Calculated properties

Calculations on NiCoF2Cl2 (space group Cmmm, No. 65) with PBEsol yield a volume of 14.2 Å³/atom.
With r2SCAN+rVV10, we obtain for rock-salt germanium monosulfide (space group Fm-3m, No. 225) a volume of 19.4 Å³/atom. Measurements on GeS (Pnma) find a volume of 20.54 Å³/atom (diffraction).